DFT results

Compound	Symmetry	System	Method	Remark	Result	experimental value
WMoTe4	-	two-dimensional structure, both in-plane lattice constants changed by -1.6%	GGA-PBE	-	mean distance to the nearest neighbour 2.721 Å; height between the outermost atoms 3.663 Å; shortest distance from Mo to its first shell of neighbours 2.720 Å; longest distance from Mo to its first shell of neighbours 2.722 Å	-
CsRbAgAsCl6	#216	in the CsRbAgSbCl6 lattice	r²SCAN	-	mean distance to the nearest neighbour 2.809 Å; mean distance from the As site to its 6 nearest neighbours 2.539 Å	-
AgGaSSe	-	two-dimensional structure	GGA-PBEsol	-	mean distance to the nearest neighbour 2.436 Å; height between the outermost atoms 4.732 Å; lattice constant a 3.745 Å; mean distance from the Ag site to its 4 nearest neighbours 2.480 Å	-
RuCo2NiSi8	#160	+2.25% biaxial strain parallel to (0001), zero out-of-plane strain	GGA-PBE	-	mean distance to the nearest neighbour 2.349 Å; shortest distance from Ru to its first shell of neighbours 2.433 Å; longest distance from Ru to its first shell of neighbours 2.568 Å	-
Pb3SSe2	C2/m	+3.6% biaxial strain in the (001) plane, other dimensions held	r²SCAN	-	mean distance to the nearest neighbour 3.100 Å; shortest distance from Se to its first shell of neighbours 3.133 Å; longest distance from Se to its first shell of neighbours 3.177 Å	-
Zr3HfO8	#38	+1.5% biaxial strain parallel to (001), zero out-of-plane strain	GGA-PBEsol	-	mean distance to the nearest neighbour 2.083 Å; shortest distance from O to its first shell of neighbours 2.073 Å; longest distance from O to its first shell of neighbours 2.091 Å	-
α-PbO2-type SnO2	Pbcn	-	DFT-LDA	doubtful	mean distance to the nearest neighbour 2.026 Å; lattice constant c 5.216 Å	a = 4.714, b = 5.727, c = 5.214 Å (powder, X-ray diffraction, on the paper's own axes)
rhombohedral BiFeO3	-	-3% biaxial strain parallel to (10-10), zero out-of-plane strain	GGA-PBE	not the ground state	mean distance to the nearest neighbour 2.038 Å; shortest distance from Bi to its first shell of neighbours 2.379 Å; longest distance from Bi to its first shell of neighbours 2.446 Å	-
Ti2WMoS8	#156	shear strain of +3.6% between the [1-100] and [11-20] directions	rev-vdW-DF2	-	mean distance to the nearest neighbour 2.409 Å; shortest distance from S to its first shell of neighbours 2.404 Å; longest distance from S to its first shell of neighbours 2.445 Å	-
Pb2ZrTiO6	#99	-3% biaxial strain parallel to (001), zero out-of-plane strain	GGA-PBEsol	-	mean distance to the nearest neighbour 2.038 Å; shortest distance from Ti to its first shell of neighbours 1.770 Å; longest distance from Ti to its first shell of neighbours 1.770 Å	-
PrCo2Si2	I4/mmm	on the lattice of PrAg2Si2	GGA-PBE	-	mean distance to the nearest neighbour 2.573 Å; mean distance from the Co site to its 4 nearest neighbours 2.358 Å	-
NbSn3S8	#187	in the NbMo3S8 lattice	PBE+D3(BJ)	-	mean distance to the nearest neighbour 2.494 Å; mean distance from the Sn site to its 6 nearest neighbours 2.515 Å	-
KCuH2Te2	#6	in the KNaH2Te2 lattice	GGA-PBE	-	mean distance to the nearest neighbour 1.918 Å; mean distance from the Cu site to its 10 nearest neighbours 3.034 Å	-
TiVC2	#166	in the TiTaC2 lattice	GGA-PBE	-	mean distance to the nearest neighbour 2.199 Å; mean distance from the V site to its 6 nearest neighbours 2.181 Å	-
ScTaO4	#13	in the DyTaO4 lattice	GGA-PBEsol	-	mean distance to the nearest neighbour 1.987 Å; mean distance from the Sc site to its 8 nearest neighbours 2.408 Å	-
NbHfO4	#65	in the NbTiO4 lattice	GGA-PBE	-	mean distance to the nearest neighbour 2.000 Å; mean distance from the Hf site to its 6 nearest neighbours 2.027 Å	-
Fe3Co2Mn	#164	+2% biaxial strain parallel to (10-10), zero out-of-plane strain	GGA-PBEsol	-	mean distance to the nearest neighbour 2.429 Å; shortest distance from Co to its first shell of neighbours 2.429 Å; longest distance from Co to its first shell of neighbours 2.480 Å	-
Zr5Al2C3	#166	in the Ti5Al2C3 lattice	GGA-PBE	-	mean distance to the nearest neighbour 2.290 Å; mean distance from the Zr site to its first shell of neighbours 2.189 Å	-
AlFeP2S6	-	two-dimensional structure, +2.4% uniaxial strain along the shortest lattice vector	GGA-PBEsol	-	mean distance to the nearest neighbour 2.146 Å; height between the outermost atoms 2.998 Å; shortest distance from Fe to its first shell of neighbours 2.446 Å; longest distance from Fe to its first shell of neighbours 2.485 Å; transverse strain in the plane -0.689 %	-
Al3InN4	#215	in the InGa3N4 lattice	GGA-PBE	-	mean distance to the nearest neighbour 2.002 Å; mean distance from the Al site to its 4 nearest neighbours 1.977 Å	-
HfGeO4	P-4m2	on the lattice of HfSnO4	GGA-PBE	-	mean distance to the nearest neighbour 2.003 Å; mean distance from the Ge site to its 4 nearest neighbours 1.990 Å	-
TlVO3	#160	in the TlNiO3 lattice	GGA-PBE	-	mean distance to the nearest neighbour 2.065 Å; mean distance from the V site to its 6 nearest neighbours 1.910 Å	-
GaSc2BN4	#6	in the GaAl2BN4 lattice	GGA-PBE	-	mean distance to the nearest neighbour 1.716 Å; mean distance from the Sc site to its 4 nearest neighbours 1.941 Å	-
MgFe2B2	I4/mmm	on the lattice of LuFe2B2	GGA-PBE	-	mean distance to the nearest neighbour 2.181 Å; mean distance from the Mg site to its 16 nearest neighbours 2.761 Å	-